{"formula": "Al1 Ca2 Pt2", "sg": "Immm, #71", "xc": "DFT (PBEsol)", "V/N [Å³/atom]": 21}
{"formula": "AgAuCu3In", "sg": "P-3m1", "case": "P-3m1 order with 100% unlike pairs", "xc": "rev-vdW-DF2", "average DOS within approximately ±0.4 eV of the Fermi level [states/eV per atom]": 0.299}
{"formula": "Al2 Ga4 N5 P1", "sg": "Cm, #8", "case": "at 4 GPa", "xc": "hybrid DFT (HSE06)", "theoretical band gap [eV]": 1.1}
{"formula": "Co1 F6 In1", "sg": "R-3, #148", "xc": "WC", "remark": "doubtful: the average over energy may be far from the value at the Fermi level itself, and can even change the other way", "average DOS within approximately ±0.2 eV of the Fermi level [states/eV per atom]": 0.709}
{"formula": "Ge4 Pd4 Pt3", "sg": "P3m1, #156", "xc": "DFT (PBEsol)", "average DOS within approximately ±0.4 eV of the Fermi level [states/eV per atom]": 0.317}
{"formula": "Ir1 Ti8", "sg": "I4/mmm, #139", "case": "at 8 GPa", "xc": "DFT (PBEsol)", "average DOS within approximately ±0.2 eV of the Fermi level [states/eV per atom]": 1.598}
{"formula": "C28H14O6", "sg": "P2_1/c, #14", "xc": "SCC-DFTB+LJ (tight binding)", "theoretical band gap [eV]": 1.2}
{"formula": "rutile VO2", "sg": "P42/mnm", "case": "+1.5% shear strain between [110] and [001]", "xc": "DFT (PBEsol)", "average DOS within approximately ±0.2 eV of the Fermi level [states/eV per atom]": 0.504, "spin polarization near the Fermi level [%]": 83.07, "highest spin moment of any atom [μB]": 0.799, "ΔE vs. the undeformed cell [meV atom⁻¹]": 0.914, "shear stress component [GPa]": 2.021}
{"formula": "Ag2 Co3 Nb2", "sg": "R3m, #160", "xc": "DFT (r2SCAN)", "crystal density [g/cm^3]": 9.108, "average nearest-neighbour interatomic distance [Å]": 2.742, "length of lattice vector a [Å]": 2.752, "cell length c [Å]": 48.24, "mean Nb-site bond distance (CN = 12) [Å]": 2.784}
{"formula": "TiSiO4", "sg": "F-43m", "xc": "DFT (LDA)", "remark": "doubtful: it includes the strain energy of another functional's geometry", "E_f [eV per atom]": -3.2}
{"formula": "Co3 Ni1 Pt1", "sg": "R3m, #160", "xc": "PET-OMat-S (machine-learned potential)", "V/N [Å³/atom]": 12}
{"formula": "Br3 C1 F3 Ge1", "sg": "C2/m, #12", "case": "at 2 GPa", "xc": "HSE06+D3", "V/N [Å³/atom]": 22}
{"formula": "Ge1 Mg1 Se3 Zn1", "sg": "P3m1, #156", "xc": "hybrid DFT (HSE06)", "theoretical Eg^dir [eV]": 1.567}
{"formula": "Cl1 H1 Na2", "sg": "P4/mmm, #123", "xc": "PBEsol+D3", "E_f [eV per atom]": -1.0}
{"formula": "Bi1 F6 Ti1", "sg": "R-3, #148", "case": "+1.5% uniaxial strain along [0001], other dimensions held", "xc": "DFT (PBEsol)", "average DOS within approximately ±0.2 eV of the Fermi level [states/eV per atom]": 0.856, "spin polarization near the Fermi level [%]": 99.99, "highest spin moment of any atom [μB]": 0.858, "ΔE vs. the undeformed cell [meV atom⁻¹]": -0.018, "σ_uniaxial (tensile > 0) [GPa]": 0.592}
{"formula": "Br2 I6 Nb1 Ta1", "sg": "C2, #5", "case": "+0.75% uniaxial strain along [010]", "xc": "HSE06+D3", "V/N [Å³/atom]": 36}
{"formula": "Ag2 Ir1 Sc4 Zn1", "sg": "R-3m, #166", "xc": "DFT (PBEsol)", "V/N [Å³/atom]": 18}
{"formula": "KS", "sg": "P-62m", "xc": "DFT (r2SCAN)", "length of lattice vector a [Å]": 8.510, "cell length c [Å]": 5.840, "crystal density [g/cm^3]": 1.936, "average nearest-neighbour interatomic distance [Å]": 2.655, "shortest interatomic distance involving K [Å]": 3.141, "observed": "a = 8.49, c = 5.84 Å (X-ray rotation and powder photographs), density 1.95 g/cm³"}
{"formula": "CdMnSe2", "sg": "Cm", "case": "+0.8% biaxial strain in the (001) plane", "xc": "PET-OMat-S (machine-learned potential)", "V/N [Å³/atom]": 28}
{"formula": "As1 Cu1 Nb6 P1", "sg": "P-6, #174", "case": "+1.2% biaxial strain in the (0001) plane", "xc": "PET-MAD-S 1.6 (machine-learned potential)", "ΔE vs. the undeformed cell [meV atom⁻¹]": 4.752, "direction-averaged in-plane stress σip (positive for tension) [GPa]": 3.673}
{"formula": "Mn2 Ni2 Pd1 Pt1", "sg": "P4/mmm, #123", "xc": "DFT (PBEsol)", "total magnetic moment per atom [μ_B/atom]": 1.5}
{"formula": "Al2 Ga2 N5 Sc1", "sg": "I-4m2, #119", "case": "+1% biaxial strain in the (001) plane", "xc": "hybrid DFT (HSE06)", "theoretical Eg^dir [eV]": 3.731, "ΔE vs. the undeformed cell [meV atom⁻¹]": 1.737, "direction-averaged in-plane stress σip (positive for tension) [GPa]": 2.421}
{"formula": "Pt1 Sn4", "sg": "Ccce, #68", "case": "-0.5% uniaxial strain along [100]", "xc": "HSE12", "V/N [Å³/atom]": 23, "observed": "unstrained Pt1 Sn4 (Ccce): volume 23.39 Å³/atom (diffraction)"}
{"formula": "Ni8Ga", "sg": "I4/mmm", "xc": "DFT (PBEsol)", "remark": "without LO-TO splitting", "highest optical phonon frequency at Γ [cm^-1]": 276}
{"formula": "Mo1 Te8 V1 W2", "sg": "P3m1, #156", "case": "+0.75% biaxial strain in the (0001) plane", "xc": "PBEsol+DMFT", "largest screened d-shell local moment in the paramagnetic phase [μB]": 0.804, "largest instantaneous d-shell magnetic moment [μB]": 2.019, "quasiparticle mass renormalization": 1.700}
{"formula": "Ge2CdBr6", "sg": "P-31m", "xc": "mBEEF", "CBM effective mass [m_0]": 0.51}
{"formula": "Cd7 S1 Te6", "sg": "R3m, #160", "xc": "hybrid DFT (HSE06)", "V/N [Å³/atom]": 34}
{"formula": "Al4 Ni1 Pt2 Ru1", "sg": "Cmmm, #65", "case": "-2% biaxial strain in the (010) plane", "xc": "DFT (r2SCAN)", "average DOS within approximately ±0.2 eV of the Fermi level [states/eV per atom]": 0.260, "ΔE vs. the undeformed cell [meV atom⁻¹]": 7.630, "direction-averaged in-plane stress σip (positive for tension) [GPa]": -5.015}
{"formula": "C6H7BrO3", "sg": "P1, #1", "xc": "r2SCAN+D3(BJ)", "CBM effective mass [m_0]": 2.12}
{"formula": "Ag3 Ba2 Cu1 O4", "sg": "C2/m, #12", "case": "+1.2% biaxial strain in the (001) plane", "xc": "DFT (r2SCAN)", "V/N [Å³/atom]": 18}
{"formula": "BaVCl6", "sg": "R-3", "xc": "PBEsol+DMFT", "largest screened d-shell local moment in the paramagnetic phase [μB]": 1.061, "largest instantaneous d-shell magnetic moment [μB]": 1.675}
{"formula": "Ga3 Si1 V2", "sg": "Fdd2, #43", "xc": "DFT (LDA)", "remark": "doubtful: it includes the strain energy of another functional's geometry", "E_f [eV per atom]": -0.1}